Simulation summary

Q: What does PBEsol give for ZnTeO4 [#83]?
A: The volume is 14 Å³ per atom.

Q: What does HSE06 give for CaB2C2 [#127]?
A: The volume is 11 Å³ per atom.

Task: estimate the r2SCAN+rVV10 result for silver tetrachlorogallate [#112].
Answer: volume 28 Å³ per atom

Q: What does HSE06 give for AlZn2CuS4 [#111]?
A: The volume is 19 Å³ per atom.

Q: What does HSE06 give for barium aluminum tantalate [#186]?
A: The volume is 13 Å³ per atom.

Q: What does r2SCAN give for Zn3Pt [#221]?
A: The volume is 14 Å³ per atom.

Task: estimate the r2SCAN result for Zn6Ba5TlLi5K6GeF36 [#8].
Answer: volume 14 Å³ per atom

Task: estimate the r2SCAN result for Sc2SbS [Pnma].
Answer: volume 22 Å³ per atom

Q: What does r2SCAN+rVV10 give for ScAuS2 [#166]?
A: The volume is 22 Å³ per atom.

Q: What does rev-vdW-DF2 give for FeOCl-type titanium nitride iodide?
A: The volume is 21 Å³ per atom.
Measurements on it find a volume of 20.68 Å³/atom (diffraction).

Task: estimate the r2SCAN result for Lu3Ba4NaH6O6 [#14].
Answer: volume 16 Å³ per atom

Task: estimate the r2SCAN result for Ga6Y [#125].
Answer: volume 19 Å³ per atom
When Ga6Y (P4/nbm) is measured, the volume is 19.07 Å³/atom (diffraction).

Q: What does r2SCAN give for Ga5In3Zn8O20 [#1]?
A: The volume is 12 Å³ per atom.

Q: What does r2SCAN give for Pd2AuAl [P4/nmm]?
A: The volume is 15 Å³ per atom.

Q: What does r2SCAN+rVV10 give for SrTlBr2Cl [#63]?
A: The volume is 33 Å³ per atom.

Q: What does r2SCAN give for AcLa3Si4O13 [#2]?
A: The volume is 14 Å³ per atom.

Task: estimate the r2SCAN result for Ni4Mn6CsAs2 [#139].
Answer: volume 17 Å³ per atom

Task: estimate the r2SCAN result for BiW2Se3SBr2Cl [C2].
Answer: volume 27 Å³ per atom

Q: What does PBEsol give for LaScGe [I4/mmm]?
A: The volume is 25 Å³ per atom.

Q: What does r2SCAN give for Ga15Si2N15 [#160]?
A: The volume is 12 Å³ per atom.

Task: estimate the r2SCAN result for Co4Ni5Zn [Cmmm].
Answer: volume 11 Å³ per atom

Task: estimate the r2SCAN result for Sc8CsGe2S8 [#10].
Answer: volume 23 Å³ per atom

Task: estimate the r2SCAN result for cobalt monotelluride [#194].
Answer: volume 19 Å³ per atom

Task: estimate the r2SCAN+rVV10 result for HgBe7Te8 [P3m1].
Answer: volume 24 Å³ per atom